DFT results

MACE-MPA-0 (machine-learned potential) run on α-vanadia, (001) biaxial strain, ε = -0.5% finished: atomic volume = 14 A^3/atom; vs experimental value: unstrained V2O5 (Pmmn): volume 12.91 Å³/atom (diffraction)
PBEsol run on AgO4Os (#82) finished: average nearest-neighbour interatomic distance = 1.833 Å
HSE06+D3(BJ) run on Ga6Se5S (P3m1) finished: electron band mass = 0.42 m_0
SCAN run on ordered In0.5Al0.5N (#166), pressure: 5 GPa finished: atomic volume = 10 A^3/atom
PET-MAD-S 1.6 (machine-learned potential) run on SrMgZn2Ge2 (P-3m1) finished: E_form = -0.4 eV atom⁻¹
HISS run on In2SSc2 (#166) finished: density of electronic states g(E) within roughly 0.2 eV on either side of the Fermi level = 0.469 states/eV per atom
EAM (force field) run on Au2Pd3Zr (#65), (001) biaxial strain, ε = -2% (remark: without LO-TO splitting) finished: highest optical phonon frequency at Γ = 195 1/cm
r²SCAN run on PdPtTe4 (#164) finished: atomic volume = 25 A^3/atom
PBEsol run on Cl4I2Rb2Se (#87) finished: electron band mass = 0.33 m_0
HSE06 run on ordered Ga0.5Al0.5BSb2 (#38) finished: density ρ = 5.426 g/cc, average nearest-neighbour interatomic distance = 2.413 Å, lattice parameter a = 3.983 Å, b-axis lattice constant = 7.965 Å, c-axis lattice parameter = 11.68 Å, mean distance d_avg of the 4 nearest atoms from the Sb site = 2.475 Å
rSCAN run on B3N2P (#119) finished: atomic volume = 8 A^3/atom
r²SCAN run on MgSb2Zn2 (#164) finished: E_form = -0.2 eV atom⁻¹
PET-OMAD-S (machine-learned potential) run on Ir5Re (#65), (001) biaxial strain, ε = +3% finished: atomic volume = 15 A^3/atom
rVV10 run on elemental fluorine (F) (#14) (remark: doubtful) finished: atomic volume = 14 A^3/atom
r²SCAN run on ordered Rb0.5Na0.5ZnBi (#164) finished: density ρ = 5.874 g/cc, average nearest-neighbour interatomic distance = 2.993 Å, lattice parameter a = 4.659 Å, c-axis lattice parameter = 9.883 Å, mean distance d_avg of the 3 nearest atoms from the Bi site = 2.723 Å
HISS run on Ge4Ir4LaSr (#65) finished: computed VBM–CBM gap = 0.0 eV
TM run on zinc-blende InP (F-43m), -2.25% biaxial strain in the (110) plane finished: atomic volume = 25 A^3/atom; vs experimental value: unstrained InP (F-43m): volume 25.03 Å³/atom (diffraction)
TPSS run on ordered Ba0.5Sr0.25Ca0.25S (#10), +2.25% uniaxial strain parallel to [100] finished: computed VBM–CBM gap = 2.3 eV
AM05 run on Al4Ta2Zr (#139) finished: E_form = -0.4 eV atom⁻¹
r²SCAN run on As2BaTi (#194), (0001) biaxial strain, ε = +1.2% finished: density of electronic states g(E) within roughly 0.2 eV on either side of the Fermi level = 0.249 states/eV per atom, elastic strain energy = 2.379 meV/atom, mean in-plane stress σ∥ (positive = tensile) = 1.256 GPa
HSE06 run on Cu3AuSn4Sb4 (P-43m) (remark: doubtful) finished: highest Gamma-point phonon wavenumber of the calculated cell = 128.1 1/cm
HSE06 run on CuHfNiRh (#47) finished: computed VBM–CBM gap = 0.0 eV
HSE06 run on Al4Cu2Rh (#139) finished: computed VBM–CBM gap = 0.0 eV
PET-OMat-S (machine-learned potential) run on SnSiGe2 (P3m1), at 6 GPa finished: atomic volume = 24 A^3/atom